Simulation summary

crystal; symmetry; case; method; remark; result; experiment
Fe-Co-Ni compound Fe2Co2Ni; R3m, No. 160; -4.5% (0001) biaxial strain; DFT (PBE); -; "cell length a 2.396 Å; unit cell dimension c 31.70 Å; mass per unit volume 9.110 g/cc; ⟨d_NN⟩ 2.396 Å; shortest center-to-vertex distance in the Fe coordination polyhedron 2.396 Å; largest Fe–ligand distance in the first coordination shell 2.591 Å"; -
LiFePO4; Pnma, No. 62; -1% (001) biaxial strain; DFT (PBEsol); not the ground state; "cell length a 10.13 Å; lattice parameter b 5.905 Å; unit cell dimension c 4.712 Å; mass per unit volume 3.719 g/cc; ⟨d_NN⟩ 1.691 Å; shortest center-to-vertex distance in the P coordination polyhedron 1.532 Å"; "LiFePO4 (Pnma): a = 10.332, b = 6.01, c = 4.692 Å (diffraction, on the paper's own axes); unstrained LiFePO4 (triphylite, Pnma): density = 3.6 g/cm³"
HfMo2TiO8 (hafnium molybdenum titanium oxide); P2/m, No. 10; +1% axial strain in the [001] direction; r2SCAN meta-GGA; -; "cell length a 4.649 Å; lattice parameter b 3.140 Å; unit cell dimension c 9.448 Å; mass per unit volume 6.576 g/cc; ⟨d_NN⟩ 2.004 Å; shortest center-to-vertex distance in the O coordination polyhedron 1.977 Å"; -
VMoGe4; P21/m; -2% uniaxial strain along [100]; DFT (PBEsol); -; "cell length a 6.178 Å; lattice parameter b 3.424 Å; unit cell dimension c 8.559 Å; mass per unit volume 8.024 g/cc; ⟨d_NN⟩ 2.552 Å; shortest center-to-vertex distance in the V coordination polyhedron 2.516 Å"; -